In experiments on MnInO3 (hexagonal ferroelectric P6_3cm, P63cm) at ambient pressure, the highest zone-centre phonon is 680 cm⁻¹ (10 K, polarised Raman spectroscopy). Calculations on hexagonal MnInO₃ (space group P6₃/mmc, hexagonal) (at 3 GPa) with PBEsol (remark: without LO-TO splitting) yield a highest optical phonon frequency at Γ of 700 cm-1. Calculations on rhombohedral AuBa₂P (space group R-3m, rhombohedral) with HSE06 (remark: without LO-TO splitting) yield a highest optical phonon frequency at Γ of 201 cm-1. With PBEsol, we obtain for Li5InO4 (space group C2/m) (remark: without LO-TO splitting) a highest optical phonon frequency at Γ of 631 cm-1. Calculations on monoclinic Al₂Au₂SSe₃ (space group C2, monoclinic) with PBEsol (remark: without LO-TO splitting) yield a highest optical phonon frequency at Γ of 379 cm-1. Calculations on monoclinic MnTi₇Ge₄ (space group C2/m, monoclinic) (+1.6% biaxial strain in the (001) plane) with PET-OMAD-S (machine-learned potential) (remark: without LO-TO splitting) yield a highest optical phonon frequency at Γ of 359 cm-1. With PET-OMAD-S (machine-learned potential), we obtain for tetragonal ordered In₀.₅Al₀.₅Sb (space group P-4m2, tetragonal) (remark: without LO-TO splitting) a highest optical phonon frequency at Γ of 315 cm-1. Calculations on trigonal Al₂CaGe₂ (space group P-3m1, trigonal) with HSE06 (remark: without LO-TO splitting) yield a highest optical phonon frequency at Γ of 326 cm-1. With PBEsol, we obtain for monoclinic ordered Cs₀.₂₅Rb₀.₇₅Br₂ (space group Cm, monoclinic) (remark: without LO-TO splitting) a highest optical phonon frequency at Γ of 214 cm-1. Calculations on rhombohedral Sr₂CaBr₆ (space group R-3m, rhombohedral) with rVV10 (remark: without LO-TO splitting) yield a highest optical phonon frequency at Γ of 207 cm-1. Calculations on monoclinic Al₃Ni (space group C2/m, monoclinic) (-1% uniaxial strain along [100]) with PET-OMAD-S (machine-learned potential) (remark: without LO-TO splitting) yield a highest optical phonon frequency at Γ of 399 cm-1. With PET-MAD-S 1.6 (machine-learned potential), we obtain for triclinic Ge₄RuP₄ (space group P1, triclinic) (+3% biaxial strain in the (001) plane) (remark: without LO-TO splitting) a highest optical phonon frequency at Γ of 370 cm-1. Calculations on tetragonal ordered AlP₀.₇₅As₀.₂₅ (space group P-4m2, tetragonal) with MACE-MPA-0 (machine-learned potential) (remark: without LO-TO splitting) yield a highest optical phonon frequency at Γ of 451 cm-1. With PET-OMat-S (machine-learned potential), we obtain for cubic FeCrTa₂ (space group Fm-3m, cubic) (+3% biaxial strain in the (001) plane, other dimensions held) (remark: without LO-TO splitting) a highest optical phonon frequency at Γ of 260 cm-1. Calculations on tetragonal AuRu₂Y₃ (space group P4/mmm, tetragonal) (+3% uniaxial strain along [100]) with r²SCAN (remark: without LO-TO splitting) yield a highest optical phonon frequency at Γ of 215 cm-1. Calculations on orthorhombic CdCa₂Se₃ (space group Immm, orthorhombic) with PBEsol (remark: without LO-TO splitting) yield a highest optical phonon frequency at Γ of 279 cm-1. With r²SCAN, we obtain for Tl4SbBi3 (space group P-43m) (remark: without LO-TO splitting) a highest optical phonon frequency at Γ of 129 cm-1. With PBEsol, we obtain for orthorhombic SnPd₃ (space group Pmmn, orthorhombic) (remark: without LO-TO splitting) a highest optical phonon frequency at Γ of 211 cm-1. Calculations on orthorhombic Li₂Ge (space group Cmcm, orthorhombic) with r²SCAN (remark: without LO-TO splitting) yield a highest optical phonon frequency at Γ of 409 cm-1. Calculations on trigonal ScKSe₂ (space group P-3m1, trigonal) with PBEsol (remark: without LO-TO splitting) yield a highest optical phonon frequency at Γ of 284 cm-1. Calculations on cubic CuIrSc₂ (space group Fm-3m, cubic) (+2.4% biaxial strain in the (110) plane, other dimensions held) with HSE06 (remark: without LO-TO splitting) yield a highest optical phonon frequency at Γ of 261 cm-1. With PBEsol, we obtain for orthorhombic AgRhMoW (space group Pmmm, orthorhombic) (remark: without LO-TO splitting) a highest optical phonon frequency at Γ of 226 cm-1. Calculations on rhombohedral Al₃WHf₂ (space group R-3m, rhombohedral) (+3% uniaxial strain along [0001]) with PET-OMAD-S (machine-learned potential) (remark: without LO-TO splitting) yield a highest optical phonon frequency at Γ of 489 cm-1. With PBEsol, we obtain for Ir3Rh (space group Pm-3m) (remark: without LO-TO splitting) a highest optical phonon frequency at Γ of 215 cm-1. Calculations on tetragonal Zn₄Ag₃Pd (space group P4/mmm, tetragonal) with N12 (remark: without LO-TO splitting) yield a highest optical phonon frequency at Γ of 174 cm-1. With CHGNet 0.3.0 (machine-learned potential), we obtain for orthorhombic GaTiSi (space group Cmcm, orthorhombic) (+1.6% uniaxial strain along [010]) (remark: without LO-TO splitting) a highest optical phonon frequency at Γ of 365 cm-1. Calculations on Nb2Ni2GeSi (space group P4mm) with MACE-MPA-0 (machine-learned potential) (remark: without LO-TO splitting) yield a highest optical phonon frequency at Γ of 387 cm-1. Calculations on Y6ZnGeN8 (space group P-42m) with PET-OMAD-S (machine-learned potential) (remark: without LO-TO splitting) yield a highest optical phonon frequency at Γ of 621 cm-1. With PBEsol, we obtain for orthorhombic ordered Zn₀.₅Cd₀.₅At₂ (space group P222₁, orthorhombic) (+1.8% shear strain between [010] and [001]) (remark: without LO-TO splitting) a highest optical phonon frequency at Γ of 171 cm-1. With MACE-MPA-0 (machine-learned potential), we obtain for cubic InCuZr (space group F-43m, cubic) (on the lattice of ZrAuIn) (remark: without LO-TO splitting) a highest optical phonon frequency at Γ of 128 cm-1. Calculations on D03 GaFe₃ (at 2 GPa) with PBEsol (remark: without LO-TO splitting) yield a highest optical phonon frequency at Γ of 291 cm-1. With PET-MAD-S 1.6 (machine-learned potential), we obtain for orthorhombic RuTi₃ (space group Immm, orthorhombic) (-2% biaxial strain in the (001) plane) (remark: without LO-TO splitting) a highest optical phonon frequency at Γ of 295 cm-1. Calculations on tetragonal Pb₂ClF₅ (space group I4mm, tetragonal) with SevenNet-0 (machine-learned potential) (remark: without LO-TO splitting) yield a highest optical phonon frequency at Γ of 426 cm-1.